DFT results

C2 Nb1 Ti1 (No. 166) / DFT-PBEsol / phonon-limited resistivity at 300 K 16.5 μΩ cm
tetragonal SnTiO3 (P4mm) / PET-OMAD-S (machine-learned potential) / bulk modulus 82 GPa; vs measured: SnTiO3 (R-3): bulk modulus 23 GPa (synchrotron powder diffraction in a diamond anvil cell to 19 GPa)
Ga3AlPAs3 (Pmm2), -1.5% biaxial strain in the (001) plane / DFT (r2SCAN) / volume 21.8 Å³/atom
Na2 Se3 Ti1 (No. 44) / mTASK (remark: doubtful) / mean electron effective mass 2.17 m_e
CoVO3 (Cmcm) / DFT (r2SCAN) (remark: without LO-TO splitting) / highest zone-center phonon frequency 939 cm-1
Hf4 N2 S1 Zn1 (No. 187) / r2SCAN+rVV10 / density of states within about 0.2 eV of the Fermi level 0.286 states/eV per atom
Rh3 Sb1 (No. 221), (001)-plane biaxial strain: -1.2% / HISS (remark: without LO-TO splitting) / highest zone-center phonon frequency 267 cm-1
La1 Nb1 S4 (No. 13) / hybrid DFT (HSE06) / theoretical smallest direct gap 1.916 eV
C1 Ge1 (No. 187), (0001)-plane biaxial strain: -2% / CHGNet 0.3.0 (machine-learned potential) / volume 12.4 Å³/atom
In2AlAs2Sb (Imm2) / PET-OMat-S (machine-learned potential) / elastic Debye temperature 245.5 K
Al1 As4 Ga4 N1 (No. 160) / DFT (r2SCAN) / lowest optical phonon at the zone centre (negative if imaginary) 44.25 cm⁻¹
NbTi3N4 (Pmmm) / MACE-MPA-0 (machine-learned potential) (remark: without LO-TO splitting) / highest zone-center phonon frequency 562 cm-1
In2STe2 (Imm2) / DFT (r2SCAN) (remark: without LO-TO splitting) / highest zone-center phonon frequency 332 cm-1
HgPb3S2Se2 (Pmm2) / DFT (r2SCAN) / lowest optical phonon at the zone centre (negative if imaginary) -27.70 cm⁻¹
Y3GaSe2 (Immm), +2% biaxial strain in the (001) plane / MS-B86bl / density of states within about 0.2 eV of the Fermi level 0.234 states/eV per atom
S2 Se1 Sr4 Te1 (No. 47) / DFT-PBEsol / transverse speed of sound in a polycrystal 2.590 km/s / elastic Debye temperature 275.4 K
V2 W1 (No. 69) / hybrid DFT (HSE06) / density of states within about 0.4 eV of the Fermi level 0.899 states/eV per atom
In1 Mn2 P2 (No. 65) / BEEF-vdW (remark: not the ground state; doubtful) / volume 18.2 Å³/atom
Ag10 In1 Sn1 (No. 12), (001)-plane biaxial strain: -1.5% / DFT (r2SCAN) / lattice constant a 8.367 Å / lattice constant b 8.352 Å / lattice constant c 6.539 Å / density 10.06 g/cm³ / mean distance to the nearest neighbour 2.909 Å / shortest distance from Sn to its first shell of neighbours 2.950 Å
Ta3AlC2 MAX phase / DFT-PBEsol / density of states within about 0.4 eV of the Fermi level 0.195 states/eV per atom
Cu1 Ga1 Pt1 (No. 194) / MACE-MPA-0 (machine-learned potential) / volume 14.0 Å³/atom
Li1 Na1 Se1 (No. 129) / DFT (LDA) / shear modulus (Hill average) 22.37 GPa / Young's modulus (Hill average) 55.45 GPa / elastic constant C11 73.71 GPa / elastic constant C12 9.09 GPa / elastic constant C13 22.98 GPa
In4BAs4Sb (R3m) / SevenNet-0 (machine-learned potential) (remark: without LO-TO splitting) / highest zone-center phonon frequency 471 cm-1
In1 N1 Ti3 (No. 47) / PET-OMAD-S (machine-learned potential) / bulk modulus 124 GPa
VP4 (C2/c), -1.6% biaxial strain in the (100) plane / PBEsol+DMFT / largest lasting moment of a d shell in the paramagnet 0.489 μB / largest instantaneous moment of a d shell 1.927 μB / mass enhancement of the quasiparticles 1.487
Ba1 Pt1 Sb2 (No. 10) / hybrid DFT (HSE06) / elastic Debye temperature 188.4 K
In4 N1 Sb3 (No. 156) / DFT (r2SCAN) / density 5.803 g/cm³ / mean distance to the nearest neighbour 2.585 Å / lattice constant a 4.371 Å / lattice constant c 14.51 Å / mean distance from the Sb site to its 4 nearest neighbours 2.787 Å
NaZn2AlS4 (I-42m) / hybrid DFT (HSE06) / theoretical smallest direct gap 3.585 eV / shear modulus (Hill average) 22.85 GPa / Young's modulus (Hill average) 60.99 GPa / elastic constant C11 87.37 GPa / elastic constant C12 49.68 GPa / elastic constant C13 52.75 GPa
Al1 In3 Mg2 O8 (No. 166) / DFT-PBEsol / mean electron effective mass 0.27 m_e
Cu1 S3 Sc1 Sn1 (No. 40) / hybrid DFT (HSE06) / theoretical band gap 1.46 eV
Au1 Y3 Zn2 (No. 164) / hybrid DFT (HSE06) / lowest optical phonon at the zone centre (negative if imaginary) 46.89 cm⁻¹
CuPd2In3 (P-3m1) / SevenNet-0 (machine-learned potential) / formation energy -0.32 eV/atom